| Crystal | Space group | Case | Functional | Remark | Result | measured |
|---|---|---|---|---|---|---|
| CoGe₂Mo | P2₁ | +2% [010] uniaxial strain | PET-OMAD-S (machine-learned potential) | - | E_strain 3.767 meV/atom; σ_uniaxial (tensile > 0) 4.423 GPa | - |
| SnGeSe4 | - | sheet, -2.4% biaxial strain in its plane | DFT-PBEsol | without LO-TO splitting | ω_max(Γ) 294 cm⁻¹ | - |
| carbon | Fd3̄m | - | r2SCAN+rVV10 | doubtful: it includes the strain energy of another functional's geometry | ΔE relative to P63/mmc 66.90 meV/atom | - |
| tin disulfide | - | sheet | DFT-PBEsol | - | IP 6.73 eV | - |
| Ni3Au3Sn2 | Pm | +1% biaxial strain in the (001) plane | DFT-PBEsol | - | maximum distance from Sn to its first-shell neighbors 3.193 angstrom; lattice strain Δd/d0 of the (001) planes -1.648 % | - |
| lanthanum yttrium oxide | P3m1 | +2.4% [11̄00] uniaxial strain | DFT-PBE | - | theoretical energy band gap 4.01 eV | - |
| SnSe | - | sheet | DFT (LDA) | doubtful | CBM depth below vacuum 3.57 eV | - |
| lanthanum cobaltite | Imma | -1.5% (010) biaxial strain | CHGNet 0.3.0 (machine-learned potential) | - | volume per atom 11.7 Å^3/atom | unstrained LaCoO3 (Pm-3m): volume = 11.15 Å³/atom (diffraction) |
| Hf2Mo2CN | Cmmm | +3% biaxial strain in the (010) plane | WC | - | theoretical energy band gap 0.00 eV | - |
| BiHf₂KO₆ | Amm2 | under 15 GPa pressure | DFT-PBEsol | - | maximum distance from Hf to its first-shell neighbors 2.066 angstrom; change in cell volume -7.990 % | - |
| diplatinum silicide | P6₃/mmc | - | DFT (r2SCAN) | - | DOS near EF (about ±0.2 eV) 0.377 states/eV per atom | - |
| N₇NbTi₄Zr₂ | R3̄m | +0.5% (0001) biaxial strain | DFT-PBE | - | lattice parameter a 3.111 angstrom; c 52.88 angstrom; density 6.346 g/cm³; average nearest-neighbour interatomic distance 2.183 angstrom; minimum first-shell coordination distance d_min of Zr 2.249 angstrom; maximum distance from Zr to its first-shell neighbors 2.259 angstrom | - |
| B₂MoV | I4₁md | - | DFT (LDA) | - | DOS near EF (about ±0.2 eV) 0.441 states/eV per atom | - |
| Co₂CuMo | P4/mmm | - | DFT-PBEsol | - | formation enthalpy 0.16 eV per atom | - |
| TaTi3Si3Ge | Pmm2 | -1.2% biaxial strain in the (001) plane | AM05 | - | DOS near EF (about ±0.2 eV) 0.574 states/eV per atom | - |
| Ba₄O₆Pd | R3̄c | +2.4% (101̄0) biaxial strain, out-of-plane dimension fixed | DFT (r2SCAN) | doubtful | E_strain 10.86 meV/atom | - |
| Cr₄MoN₅ | P6̄m2 | - | PET-OMat-S (machine-learned potential) | - | formation enthalpy -0.53 eV per atom | - |
| Co4Ge7Si | C2 | -0.75% uniaxial strain along [100] | DFT-PBE | - | lattice parameter a 10.76 angstrom; b-axis lattice constant 5.651 angstrom; c 5.650 angstrom; density 7.466 g/cm³; average nearest-neighbour interatomic distance 2.438 angstrom; minimum first-shell coordination distance d_min of Si 2.413 angstrom | - |
| tin antimonide | P4/mmm | -0.75% [110] uniaxial strain | DFT (r2SCAN) | - | DOS near EF (about ±0.2 eV) 0.516 states/eV per atom; E_strain 0.072 meV/atom; σ_uniaxial (tensile > 0) -0.154 GPa | - |
| RhAl3 | P-6m2 | - | MACE-MPA-0 (machine-learned potential) | - | volume per atom 15.0 Å^3/atom | - |
| chalcopyrite copper gallium telluride | - | - | DFT-PBE | - | theoretical minimum direct band gap 0.180 eV | band gap = 1.24 eV (chalcopyrite) |
| BAlSb2 | P3m1 | - | PET-OMAD-S (machine-learned potential) | without LO-TO splitting | ω_max(Γ) 528 cm⁻¹ | - |
| ordered Ta₀.₅Nb₀.₅N | Imm2 | - | rSCAN | - | DOS near EF (about ±0.2 eV) 0.042 states/eV per atom | - |
| CaO₆SrZr₂ | P4/mmm | - | DFT (r2SCAN) | - | lattice parameter a 4.130 angstrom; c 8.258 angstrom; density 4.788 g/cm³; average nearest-neighbour interatomic distance 2.230 angstrom | - |